Simulation summary

crystal; space group; case; measured; functional; result
monoclinic BaSrTiO₄; #12; -; -; r2SCAN; magnetic moment per atom 0.0 μB/atom
CsCl-type LuAu; -; -; band gap 0 eV (CsCl type, a metal, no gap); r2SCAN; calculated E_gap 0.0 eV
Cs2NaMnCl6; P42/mnm; -; -; PBE; "mass density 3.14 g/cm^3; energy above the convex hull of competing phases 16 meV per atom; crystal binding energy relative to isolated atoms 3.13 eV/atom"
BeP2N4; P21/m; -; -; PBE; heat of formation -0.5 eV/atom
DyTaO4; P2/c; -; -; r2SCAN; "mass density 9.24 g/cm^3; energy above the convex hull of competing phases -71 meV per atom"
monoclinic PdCl₃; #14; -; -; r2SCAN+rVV10; volume per atom 23 A^3/atom
hexagonal Ta₂NbN₃; #187; -; -; r2SCAN; calculated E_gap 0.0 eV
rhombohedral Lu₃GaO₆; #148; -; -; HSE06; calculated E_gap 5.6 eV
tetragonal K₂Cu₂TiSe₄; #132; -; -; r2SCAN; "mass density 4.28 g/cm^3; energy above the convex hull of competing phases -60 meV per atom; crystal binding energy relative to isolated atoms 3.81 eV/atom"
BaMn2O5; R-3m; -; -; r2SCAN+U; volume per atom 13 A^3/atom
monoclinic Tl₅ScO₄; #15; -; -; r2SCAN+rVV10; magnetic moment per atom 0.0 μB/atom
hexagonal Zr₃Be₄Si₂; #189; -; -; r2SCAN; heat of formation -0.6 eV/atom
alpha-MnSO₄; -; -; density 3.46 g/cm³ (α, X-ray density, from lattice constants); r2SCAN+U+rVV10; "mass density 3.51 g/cm^3; energy above the convex hull of competing phases -138 meV per atom"
tetragonal UAsTe; #129; -; UAsTe (I4/mmm): saturation moment per atom 0.43 μB (magnetization); PBE; magnetic moment per atom 0.8 μB/atom
Sc2As; P4/nmm; -; -; PBE; heat of formation -1.0 eV/atom
K2AgH3; Cmce; -; -; r2SCAN; clamped-ion permittivity ε∞ computed with the r2SCAN functional 3.59
monoclinic AgLuS₂; #14; -; -; r2SCAN; volume per atom 22 A^3/atom
triclinic Cu₅O₂(SeO₃)₂Cl₂; #2; -; -; r2SCAN; calculated E_gap 1.0 eV
hexagonal NbC; #187; -; NbC (Fm-3m): formation enthalpy -138 kJ/mol (298 K); r2SCAN; heat of formation -0.2 eV/atom
orthorhombic YNiP; #62; -; -; PBE; heat of formation -1.1 eV/atom
monoclinic Li₂ZnAl₂S₅; #5; -; -; r2SCAN; calculated minimum direct band gap 4.00 eV
monoclinic Na₂CuPd₂O₄; #8; metal: Na, role: anode; -; r2SCAN; "mean Na half-cell voltage on discharge to 0.05 V 1.07 V; specific capacity for sodium down to 0.05 V 503 mAh/g; relative volume change upon reaction with sodium down to 0.05 V 122 %"
Sm2MnCrO6; P21/c; -; -; r2SCAN; "mass density 7.30 g/cm^3; energy above the convex hull of competing phases 24 meV per atom"
orthorhombic YCuGeS₃; #63; -; -; HSE06; volume per atom 20 A^3/atom
KSrTiOsO6; Fddd; -; -; r2SCAN+U; "mass density 6.39 g/cm^3; energy above the convex hull of competing phases 0 meV per atom"
LiAuO2; C2/m; -; -; r2SCAN+rVV10; "G-modulus 29 GPa; Young modulus 80 GPa"
rhombohedral Li₂Rh₄ZnGa; #166; -; -; r2SCAN; heat of formation -0.4 eV/atom
orthorhombic TlAgSr₂O₄; #65; -; -; r2SCAN; volume per atom 16 A^3/atom
YNi4In; F-43m; -; -; PBE; magnetic moment per atom 0.0 μB/atom
cubic BaSnO₃; -; -; -; PBE; heat of formation -2.2 eV/atom
tetragonal MoN₂H₂; #122; -; -; r2SCAN; magnetic moment per atom 0.0 μB/atom
Zr2Cu; P6222; -; Zr2Cu (I4/mmm): band gap 0 eV (a metal, no gap); r2SCAN; calculated E_gap 0.0 eV